{"formula": "alpha-quartz silica", "sg": "#154", "case": "+3% uniaxial strain along [0001], other dimensions held", "xc": "GLLB-SC", "remark": "doubtful", "hole effective mass mh* harmonically averaged over directions [mₑ]": 4.534}
{"formula": "niobium carbide", "sg": "#216", "case": "+1.5% uniaxial strain along [111]", "xc": "PBE", "N(E) within ~0.2 eV of EF [states/eV per atom]": 0.503, "mean Fermi speed [10⁵ m/s]": 5.294, "ΔE vs. the undeformed cell [meV atom⁻¹]": 1.787, "uniaxial stress σ (positive in tension) [GPa]": 3.058}
{"formula": "cubic perovskite calcium hafnate", "sg": "#221", "xc": "r2SCAN", "lowest zone-center optical phonon frequency (negative if imaginary) [cm⁻¹]": -153.9}
{"formula": "CuPt-ordered Ga0.5Al0.5As", "case": "-0.75% uniaxial strain along [0001]", "xc": "PBE", "volume [Å³ per atom]": 23.6}
{"formula": "ordered Hf0.25Zr0.5Ti0.25O2", "sg": "#121", "case": "-3% biaxial strain in the (110) plane", "xc": "r2SCAN", "computed energy band gap [eV]": 3.84}
{"formula": "tetragonal BiOBr", "sg": "P4/nmm", "xc": "rev-vdW-DF2", "average electron effective mass [mₑ]": 0.40}
{"formula": "Ga2CCl2", "sg": "#164", "xc": "LDA", "remark": "without LO-TO splitting", "ω_max(Γ) [cm⁻¹]": 530}
{"formula": "LaInBi", "sg": "#109", "xc": "r²SCAN+rVV10", "volume [Å³ per atom]": 32.3}
{"formula": "Sr2GdMoO6", "sg": "#14", "xc": "PBE+U", "largest local magnetic moment (spin contribution) [μB]": 6.840}
{"formula": "ordered Mg0.4Zn0.6S0.8Se0.2", "sg": "#160", "xc": "PBEsol", "ΔEf [eV/atom]": -1.02}
{"formula": "Mg2ZnO3", "sg": "#139", "case": "+4.5% shear strain between [001] and [110]", "xc": "PBEsol", "lowest zone-center optical phonon frequency (negative if imaginary) [cm⁻¹]": 159.0, "orientationally averaged electronic relative permittivity εr,∞": 3.850, "polarization-averaged long-wavelength refractive index": 1.962}
{"formula": "LaY5O9", "sg": "#8", "case": "+1.6% biaxial strain in the (001) plane", "xc": "PBE", "average electron effective mass [mₑ]": 1.13}
{"formula": "L10 TiGa", "case": "+2.4% uniaxial strain along [001]", "xc": "PBE", "N(E) within ~0.2 eV of EF [states/eV per atom]": 0.731, "mean Fermi speed [10⁵ m/s]": 4.123, "ΔE vs. the undeformed cell [meV atom⁻¹]": 3.270, "uniaxial stress σ (positive in tension) [GPa]": 3.082}
{"formula": "Pt7PdGeSi7", "sg": "#6", "xc": "r2SCAN", "volume [Å³ per atom]": 15.2}
{"formula": "ordered AlTe0.25Se0.25S0.5", "sg": "#156", "xc": "SevenNet-0+D3(BJ) (machine-learned potential)", "remark": "without LO-TO splitting", "ω_max(Γ) [cm⁻¹]": 457}
{"formula": "rubidium selenide", "sg": "#225", "case": "on the lattice of Rb2S", "xc": "PBE0", "computed energy band gap [eV]": 3.69}
{"formula": "Ge2Bi2SeTe4", "sg": "Cm", "xc": "PBEsol", "volume [Å³ per atom]": 30.4}
{"formula": "Ta3S5Te", "case": "2D sheet, +4% biaxial strain in its plane", "xc": "LDA", "remark": "doubtful", "electron work function [eV]": 5.42}
{"formula": "Si2GeO6", "sg": "#5", "case": "-1.6% biaxial strain in the (010) plane", "xc": "PBE", "volume [Å³ per atom]": 13.3}
{"formula": "ZrNbN2", "sg": "P-6m2", "case": "-0.5% biaxial strain in the (0001) plane", "xc": "PBEsol", "remark": "without LO-TO splitting", "ω_max(Γ) [cm⁻¹]": 653}
{"formula": "ordered Y3Sc0.5Ga0.5N4", "sg": "#166", "xc": "PET-OMAD-S (machine-learned potential)", "VRH shear modulus G [GPa]": 89.75, "modulus of elasticity (Hill average) [GPa]": 229.1, "elastic modulus C11 [GPa]": 304.4, "elastic modulus C12 [GPa]": 123.7, "elastic modulus C13 [GPa]": 88.99, "elastic modulus C33 [GPa]": 322.5}
{"formula": "kesterite CZTSe", "xc": "PBE", "a [angstrom]": 5.769, "lattice parameter c [angstrom]": 11.53, "density [g/cm^3]": 5.426, "average nearest-neighbor distance [angstrom]": 2.468, "shortest Se–neighbor distance in the first coordination shell [angstrom]": 2.436, "d_max from Se to its first coordination shell [angstrom]": 2.625, "measured": "a = 5.693 Å (neutron powder diffraction), density = 5.643 g/cm³ (calculated from measured lattice parameters)"}
{"formula": "Na2SeO", "sg": "#157", "case": "on the lattice of Na2SO", "xc": "PBEsol", "computed energy band gap [eV]": 0.42}
{"formula": "TiW2", "sg": "Fmmm", "xc": "PBEsol", "ΔEf [eV/atom]": -0.03}
{"formula": "CdMnSe2", "sg": "#8", "xc": "r2SCAN", "remark": "doubtful: it includes the strain energy of another functional's geometry", "ΔEf [eV/atom]": -0.84}
{"formula": "Mg2TeS", "sg": "P4/mmm", "xc": "PBE", "VRH shear modulus G [GPa]": 37.28, "modulus of elasticity (Hill average) [GPa]": 91.65, "elastic modulus C11 [GPa]": 107.9, "elastic modulus C12 [GPa]": 29.36, "elastic modulus C13 [GPa]": 30.59}
{"formula": "W6Ir5Pt", "sg": "#25", "case": "at 5 GPa", "xc": "r2SCAN", "d_max from Ir to its first coordination shell [angstrom]": 2.804, "(V − V0)/V0 [%]": -1.369}
{"formula": "ReVS2Se2", "sg": "#187", "xc": "PBEsol", "remark": "doubtful: it includes the strain energy of another functional's geometry", "ΔEf [eV/atom]": -0.58}
{"formula": "Co3Pd3In2Bi2", "sg": "#25", "case": "+1% biaxial strain in the (010) plane", "xc": "PET-OMat-S (machine-learned potential)", "volume [Å³ per atom]": 19.0}
{"formula": "Cs2TiBr3I3", "sg": "#160", "xc": "WC", "remark": "doubtful: it includes the strain energy of another functional's geometry", "ΔEf [eV/atom]": -1.51}
{"formula": "ordered Ta0.5Nb0.5P", "sg": "#44", "xc": "r2SCAN", "ΔEf [eV/atom]": -1.06}
{"formula": "WSSe", "case": "2D sheet", "xc": "PBEsol", "remark": "doubtful", "E_vac − E_CBM [eV]": 3.25}